First-principles data

When the TiSi2(131) surface step SiBrCl3(ad) → SiCl3(ad) + Br(ad) (Strukturbericht C54, Si/Ti-terminated, cell edges a < b < c) is calculated with RPBE//rev-vdW-DF2 (remark: no saddle was found on the path; the top lies below the separated reactants or products), the maximum energy along the proposed reaction path, relative to the gas-phase reactant is 0.12 eV.
When Li2PdGa (F-43m, cubic) is calculated with RPBE (remark: not checked against measurements), the resistivity–mean free path product, constant-λ approximation is 8.66 ×10⁻¹⁶ Ω m².
When the gas-phase reaction VO(OiPr)3 → V(O)H(OiPr)2 + Me2CO is calculated with ωB97M(2)//PBE0-D3(BJ) (remark: not checked against measurements), the heat of reaction at 298 K (ΔH, negative if exothermic) is 180.7 kJ/mol.
When IrSi (100) (Pnma, orthorhombic) (outer planes as cut: Si/Si/Ir2/Si at depths of 0.0/0.7/1.8/2.8 Å, axes: 5.6 × 3.3 × 6.3 Å) is calculated with rev-vdW-DF2 (remark: not checked against measurements), the work function is 4.98 eV. As measured, IrSi (Pnma) has a work function of 5.08 eV (photoemission in UHV).